How well do first-principles methods describe Pb5(PO4)3I (P63/m)?

Volume: measured: 15.16 Å³/atom (diffraction) | calculated: r2SCAN meta-GGA 16.1 Å³/atom